## 3R-ScCuO₂, substitutional Au impurity at the Cu site (AuCu), x_Au = 25%
SCAN+rVV10 results
calculated max. energy gap near EF: 2.230 eV
calculated HOMO-LUMO gap: 2.230 eV
lab value: undoped ScCuO2 (3-layer polytype, R-3m): optical gap = 3.88 eV (powder, UV-vis absorption spectra)

## hexagonal Zr₃IrGa₅ (space group P6̄2m), (101̄0) surface, 5.7 Å thick layer
DFT (r2SCAN) results
γ_surf: 1.6 J m⁻²

## tetragonal FeCo₄Al₅ (space group P4/mmm), (110) surface, 6.0 Å thick layer
DFT (r2SCAN) results
magnetic moment: 0.5 μ_B/atom

## tetragonal BeCu₂Br₄ (space group I4̄2m), (100) surface, 5.6 Å thick layer
SCAN+rVV10 results
calculated minimum direct band gap: 2.759 eV

## Sr4Po3S (space group Pm-3m)
SG4 results
harmonic average of the effective mass of holes over crystal directions: 0.266 m₀

## filled skutterudite NdFe₄P₁₂, neutral interstitial C (Cᵢ), 34-atom supercell
DFT-PBEsol results
DOS within ~0.4 eV of EF: 0.339 states/eV per atom
DOS spin polarization near EF: 81.03 %
M_tot per cell: 6.006 μ_B
max. atomic spin moment ms: 2.938 μ_B

## triclinic SrAu₁₀Al₂ (space group P1̄), substitutional Pt impurity at the Au site (PtAu) (next to 2 Al, 7 Au and 1 Sr), 1 out of 20
DFT-PBEsol results
substitution energy E_sub: -0.2 eV

## tetragonal CoPtPdNi (space group I4̄m2), (100) surface, 5.6 Å thick layer
DFT-PBEsol results
DOS within ~0.2 eV of EF: 1.438 states/eV per atom
max. atomic spin moment ms: 2.125 μ_B

## trigonal InGa₁₄Al₉N₁₅P₉ (space group P31m)
DFT (LDA) results
DOS within ~0.4 eV of EF: 0.076 states/eV per atom

## trigonal MgZn₂O₃ (space group P3̄m1), (112̄0) surface, 6.0 Å thick layer
OFR2 results
ionization potential: 4.9 eV

## orthorhombic Ta₃TiRu₄Ni₄Pt₄ (space group Immm)
DFT-PBEsol results
DOS within ~0.4 eV of EF: 0.747 states/eV per atom
enthalpy of mixing ΔH_mix from the Pmmm end members TaRuNiPt and TiRuNiPt: -3.995 meV atom⁻¹

## gamma-Ti₃O₅
GFN1-xTB (tight binding) results
DOS within ~0.4 eV of EF: 1.609 states/eV per atom

## tetragonal Mg₁₂In₃Bi (space group P4/mmm), neutral Bi-on-Mg antisite defect (BiMg) (site 5 of 5), 32-atom supercell, elemental reference states
DFT (LDA) results
remark: doubtful: it includes the strain energy of another functional's geometry
defect formation energy: 0.1 eV

## monoclinic Bi₃AsSe₃ (space group P2₁/m)
HSE12s results
calculated band gap Eg: 0.8 eV

## monoclinic Bi₂SO₆ (space group C2/c), (001) surface, 3.9 Å thick layer
DFT-PBEsol results
E_vac − E_CBM: 2.6 eV

## Mg4As3P5 (space group P1)
MACE-MPA-0 (machine-learned potential) results
bulk modulus: 55 GPa